Calculated properties

| Compound | Symmetry | Functional | Remark | V/N [Å^3/atom] | measured |
|---|---|---|---|---|---|
| La2NiSb | #62 | r2SCAN+rVV10 | - | 27.4 | - |
| In2AlGa3P4As2 | #5 | r2SCAN+SOC | - | 22.8 | - |
| LaCrCl3F3 | Fmm2 | DFT (PBEsol) | - | 24.3 | - |
| KInTe2 | #122 | r2SCAN meta-GGA | - | 40.7 | KInTe2 (I4/mcm): volume 33.53 Å³/atom (diffraction) |
| LiAlSe2 | #122 | DFT (PBEsol) | - | 22.9 | - |
| Sr2IrIn2 | #12 | MACE-MPA-0 (machine-learned potential) | - | 29.5 | - |
| Al10As8BiP | #81 | r2SCAN meta-GGA | - | 23.4 | - |
| ordered LiMg1.5Cd0.5ScTe4 | #5 | PET-OMat-S (machine-learned potential) | - | 34.5 | - |
| TaMn5 | #65 | r2SCAN meta-GGA | doubtful | 13.2 | - |
| Ba4SrAu | #11 | DFT (PBEsol) | - | 49.7 | - |
| Rh6Al2B | #225 | r2SCAN meta-GGA | - | 13.2 | - |
| SrCaMgPSb | #36 | r2SCAN meta-GGA | - | 28.7 | - |